SrFeO2 (space group Cmcm, No. 63); AM05+U; largest atomic spin magnetic moment 3.777 Bohr magnetons; vs experiment: SrFeO2 (P4/mmm): ordered moment = 3.6 μB (for Fe, 10 K, neutron powder diffraction)
HgCu2SbSe2S2 (space group Cm, No. 8), 2/2 superlattice; hybrid DFT (HSE06) (remark: doubtful: the average over energy may be far from the value at the Fermi level itself, and can even change the other way); density of electronic states g(E) within roughly 0.4 eV on either side of the Fermi level 0.214 states/eV per atom
MnPd2Si (space group Cmcm, No. 63); PBEsol+DMFT; largest persistent d-electron local moment in the paramagnet 3.747 Bohr magnetons; largest unscreened (instantaneous) d-shell local moment 3.850 Bohr magnetons
Ag2Sb2TeSe (space group Pmc21, No. 26), 1/1 superlattice; DFT (PBEsol); atomic volume 30.2 Å³/atom
wurtzite cadmium selenide (space group P63mc, No. 186); PBEsol+D3(BJ); calculated E_g 0.60 eV; vs experiment: band gap = 1.7 eV (hexagonal)
Ti2MoCo (space group P4/mmm, No. 123); hybrid DFT (HSE06) (remark: doubtful: it includes the strain energy of another functional's geometry); formation energy per atom -0.23 eV atom⁻¹
TiNi4 (space group R-3m, No. 166); DFT (PBEsol); total magnetic moment per atom 0.24 μB per atom
2H-silicon carbide (space group P63mc, No. 186); GW (G0W0@r2SCAN); calculated E_g 3.32 eV; vs experiment: band gap = 3.3 eV (2H, 298 K, indirect, approximate)
NiIn2 (space group I4/mcm, No. 140); DFT (PBEsol); density of electronic states g(E) within roughly 0.4 eV on either side of the Fermi level 0.475 states/eV per atom
cubic zinc selenide; r2SCAN+D3(BJ); atomic volume 22.4 Å³/atom; vs experiment: volume = 22.76 Å³/atom (diffraction)
LaCuAuGaGe (space group P-4m2, No. 115), 2/2 superlattice; PET-MAD-S 1.6 (machine-learned potential); Hill-averaged shear modulus G_H 38.21 GPa; Hill Young's modulus E_H 100.4 GPa; Poisson's ratio (Hill) 0.314; polycrystalline longitudinal elastic wave velocity v_l 3.893 km s⁻¹; aggregate shear-wave velocity V_S 2.027 km s⁻¹; Debye characteristic temperature from elastic data 251.6 K
molybdenum phosphide (MoP) (space group P-6m2, No. 187); hybrid DFT (HSE06); density of electronic states g(E) within roughly 0.4 eV on either side of the Fermi level 0.310 states/eV per atom
AgNi (space group Cmmm, No. 65); DFT (PBEsol); atomic volume 13.5 Å³/atom
Ta3FeNi (space group Cmme, No. 67), 2/2 superlattice; EAM (force field); atomic volume 15.0 Å³/atom
Ag2BrI, two-dimensional (2D) nanosheet, bilayer, one layer rotated by 180°, I directly above Ag; HSE06@PBE (remark: doubtful); electron affinity χ 4.48 eV
K2TaNbO6 (space group R3m, No. 160), 1/1 superlattice; DFT (PBEsol) (remark: doubtful: two programs disagree under PBEsol); optical transition energy (median) 5.659 eV